## CaRhCoP2 (space group #119), -0.75% equibiaxial strain in (100)
PBEsol+DMFT results
largest lasting moment of a d shell in the paramagnet: 0.358 μB
largest instantaneous moment of a d shell: 1.401 μB
mass enhancement of the quasiparticles: 1.443

## FeCo4Cu3 (space group Pmmm)
r²SCAN-L results
density of states within about 0.2 eV of the Fermi level: 0.725 states/eV per atom
spin polarisation near the Fermi level: -56.26 %
largest spin moment on one atom: 2.715 μB

## Au2MoO4 (space group #227)
PBEsol results
hole mass (harmonic mean over directions): 2.122 m_e

## W2MoSe6 (space group P-6m2), at 1 GPa
PET-OMat-S+D3(BJ) (machine-learned potential) results
volume: 20.0 Å³/atom

## Hf2TaFe4Ge4 (space group #71)
PBEsol results
net moment: 0.35 μB/atom

## Cd6SSeTe4 (space group #8)
Stillinger-Weber (force field) results
volume: 35.2 Å³/atom

## Heusler MnCo2Ge
PBEsol results
density of states within about 0.2 eV of the Fermi level: 0.316 states/eV per atom
mean Fermi velocity: 5.079 10⁵ m/s
spin polarisation near the Fermi level: 96.99 %
largest spin moment on one atom: 2.993 μB
lab value: ordered moment = 3.25 μB (for Mn, XMCD)

## Cu2ZnSiSSe3 (space group #1)
evGW0@r²SCAN results
theoretical band gap: 1.88 eV

## MgCdCoAs2O8 (space group #1)
HSE06 results
net moment: 0.23 μB/atom

## Hf3CoNi2Si3 (space group P3m1)
r2SCAN results
lattice constant a: 3.938 Å
lattice constant c: 10.81 Å
density: 9.109 g/cm³
mean distance to the nearest neighbour: 2.435 Å
shortest distance from Ni to its first shell of neighbours: 2.412 Å
longest distance from Ni to its first shell of neighbours: 3.206 Å

## Li2ThBi2 (space group #164)
HSE06 results
volume: 28.2 Å³/atom

## Bi2Sb2STe5 (space group #10), +0.5% equibiaxial strain in (001)
r2SCAN results
theoretical smallest direct gap: 0.273 eV